Task: estimate the HSE06@PBE result for a C(N) center (site 2 of 2) in β-Si3N4 (#176) (1 out of 16).
Answer: calculated widest DOS gap near the Fermi level EF 2.425 eV, calculated electronic gap between occupied and empty levels 1.717 eV, net spin magnetization integrated over the cell 1 Bohr magnetons and maximum local spin moment 0.228 Bohr magnetons
Measurements on undoped Si3N4 (Fd-3m) find a band gap of 5.05 eV.